First-principles data

At the r2SCAN-L level, tetragonal Fe8S4TeSe3 [#107] (remark: doubtful: it includes the strain energy of another functional's geometry) shows an excess enthalpy over a mechanical mixture of P4mm Fe2SSe and P4mm Fe2STe of 0.749 meV/atom.

According to HSE06, a neutral Ni-site vacancy in cubic Ni6Zn2C [#225] (supercell size: 36 atoms) has a mean density of states in a window of roughly ±0.4 eV centred on E_F of 0.179 states/eV per atom.

According to r²SCAN, tetragonal tin(II) sulfide(100) [#129] (film thickness 10.4 Å) has a calculated lowest direct band-gap energy E_dir of 1.175 eV. In the lab, bulk SnS (alpha-SnS, orthorhombic Pnma) shows a smallest direct gap of 1.3 eV (single crystal, 300 K, spectroscopic ellipsometry).

At the HSE06 level, tetragonal cesium silver bismuth chloride(100) [#87] (film thickness 15.1 Å) shows a calculated lowest direct band-gap energy E_dir of 3.050 eV.

According to r²SCAN, monoclinic Sc2Ti2Ir3 [#12] has an atomic volume of 17.5 Å3/atom.

At the MACE-MPA-0 (machine-learned potential) level, monoclinic Sc2CoSiGe(010) [#12] (film thickness 7.8 Å) shows a surface energy σ of 1.80 J m⁻².

According to HSE06, a neutral Y-on-Li antisite in LiYF4 [I41/a] (24-atom cell) has an average outward breathing displacement of the defect's nearest neighbours of 0.021 Å and a greatest distance moved by any host atom of 0.897 Å.

At the r2SCAN+D3(BJ)-ATM level, Mg substituting for Zn in ZnN6 [C2] (1 in 6) shows a calculated largest gap near E_F of 3.724 eV and a calculated energy separation between the highest filled and lowest empty states of 3.724 eV.